First-principles data

r²SCAN+rVV10 gives As2Se2S (space group P2_1, no. 4) a heat of formation of -0.13 eV/atom.
rev-vdW-DF2 predicts that SbSe (space group P-3m1, no. 164) has a heat of formation of -0.21 eV/atom.
r2SCAN gives Sc3O4F (space group Cmcm, no. 63) a heat of formation of -3.83 eV/atom.
r2SCAN gives half-Heusler ZrNiGe (space group F-43m, no. 216) a heat of formation of -0.85 eV/atom.
r2SCAN gives LaBiS (space group P4/nmm, no. 129) a heat of formation of -1.71 eV/atom.
vdW-DF-cx predicts that TiTa3S8 (space group P2/m, no. 10) has a heat of formation of -1.19 eV/atom.
r2SCAN predicts that Cs8AuTl3In8 (space group R-3c, no. 167) has a heat of formation of -0.29 eV/atom.
r2SCAN predicts that Y5Ge13 (space group Cmme, no. 67) has a heat of formation of -0.51 eV/atom.
r²SCAN+U gives Mn5Ge3O12 (space group I41/a) a heat of formation of -1.98 eV/atom.
r2SCAN gives MgTe9 (space group C2, no. 5) a heat of formation of -0.17 eV/atom.
r2SCAN gives mercury(II) metavanadate (space group C2/m, no. 12) a heat of formation of -2.05 eV/atom.
r2SCAN gives MnRuSn (space group P2_1/m, no. 11) a heat of formation of -0.12 eV/atom.
r2SCAN gives Lu2O2(O2) (space group P-3m1, no. 164) a heat of formation of -3.06 eV/atom.
HSEsol predicts that Li2Ti3Pt2AuIn3 (space group I-4m2) has a heat of formation of -0.66 eV/atom.
HSE06+D3 gives Li2SrS2 (space group Pnma) a heat of formation of -1.88 eV/atom.
r²SCANh predicts that Ba2Ti2NF9 (space group P2/c, no. 13) has a heat of formation of -3.75 eV/atom.
Measurements on Bi2Te3 (R-3m) find a formation enthalpy of -77.4 kJ/mol (298 K). HSE06 predicts that bismuth telluride (space group Fddd, no. 70) has a heat of formation of -0.24 eV/atom.
r2SCAN gives LiInTi2O6 (space group Pmc2_1, no. 26) a heat of formation of -2.79 eV/atom.
HSE06 gives NiGe5As4 (space group I-4, no. 82) a heat of formation of -0.04 eV/atom.
r²SCAN+rVV10 gives Cs2TlInSb2 (space group P-1) a heat of formation of -0.50 eV/atom.
r²SCAN+rVV10 predicts that LaBiOSe2 (space group P4/nmm) has a heat of formation of -1.94 eV/atom.
HSE06 gives In2SnSe (space group I-42d) a heat of formation of -0.27 eV/atom.
As measured, Ba2TiO4 (P21/c) has a formation enthalpy of -2243 kJ/mol. r2SCAN gives barium orthotitanate (space group Fmm2, no. 42) a heat of formation of -3.27 eV/atom.
r²SCAN+rVV10 predicts that Cu3TaTe3Se (space group R3m, no. 160) has a heat of formation of -0.36 eV/atom.